| crystal | space group | system | functional | remark | result | observed |
|---|---|---|---|---|---|---|
| Pt5Se6Te4 | P-3m1 | P substituting for Te (site 2 of 2), 1 in 12 | HSE06+D3(BJ) | - | density of states within about 0.4 eV of the Fermi level 0.238 states/eV per atom | - |
| Ba2BiNbO6 | C2/c | - | HISS | - | calculated widest gap near the Fermi level 3.793 eV; calculated gap between filled and empty levels 3.793 eV | Ba2BiNbO6 (double perovskite, R-3): band gap 2.8 eV (film, 300 K, UV-vis-NIR absorption) |
| (001)-oriented Ru5PdGa6 surface | Immm | 6.4 Å film | HSE12s | - | work function 4.79 eV | - |
| TiBr2 | C2/m | sheet, 4 layers | LDA | - | ionization energy 4.40 eV | - |
| Na4Se3S | P3m1 | - | HSE06 | doubtful | hole mass (harmonic mean over directions) 0.833 m_e | - |
| (10-10)-oriented Rb2MnHgCl6 surface | R-3 | 8.4 Å film | r2SCAN+rVV10 | not the ground state | electron affinity 3.50 eV | - |
| MgCu4Bi | F-43m | - | HISS | - | Poisson's ratio (Hill average) 0.334 | - |
| (100)-oriented AlB2As3 surface | I-4m2 | 7.1 Å film | r2SCAN | - | work function 4.77 eV | - |